| Formula | Space group | Method | Remark | Result | experiment |
|---|---|---|---|---|---|
| Ba3HgGa2Al3 | P-62m | DFT (r2SCAN) | - | largest atomic moment 0.07 μB; magnetisation 0.00 T; size of the spin polarisation at Fermi level 2 %; lead of parallel spins over the best other order 9 meV per magnetic atom | - |
| K2NiO6Os | Fm-3m, No. 225 | r2SCAN+rVV10 | - | largest atomic moment 1.69 μB; magnetisation 0.00 T; lead of parallel spins over the best other order -52 meV per magnetic atom | - |
| Eu2FeH6 | Fm-3m, No. 225 | DFT (r2SCAN) | - | largest atomic moment 6.72 μB; magnetisation 1.70 T; lead of parallel spins over the best other order 17 meV per magnetic atom | - |
| O5TiV4 | P-1, No. 2 | DFT (r2SCAN) | - | largest atomic moment 2.05 μB; magnetisation 0.00 T | - |
| KTl2MoF6 | Fm-3m | r2SCAN+U | - | largest atomic moment 1.73 μB; magnetisation 0.19 T; lead of parallel spins over the best other order 0.0 meV per magnetic atom | - |
| copper thiochromite | Pbam, No. 55 | DFT (PBE) | - | largest atomic moment 2.53 μB; magnetisation 0.51 T; size of the spin polarisation at Fermi level 82 %; lead of parallel spins over the best other order 63 meV per magnetic atom | CuCr2S4 (thiospinel, Fd-3m): saturation moment per atom = 0.7143 μB |
| FeHfO6Ta | P-421m, No. 113 | DFT (PBE) | - | largest atomic moment 3.64 μB; magnetisation 0.00 T; lead of parallel spins over the best other order -219 meV per magnetic atom | - |
| rubidium tetrachlorochromate(II) | Cmce, No. 64 | r2SCAN+rVV10 | the magnetic order is undecided | largest atomic moment 3.44 μB; magnetisation 0.24 T; lead of parallel spins over the best other order 0.0 meV per magnetic atom | Rb2CrCl4 (K2NiF4 type, I4/mmm): ordered moment = 3.8 μB (for Cr, 4.3 K, neutron scattering); Rb2CrCl4 (phase not stated): saturation magnetisation = 0.227 T |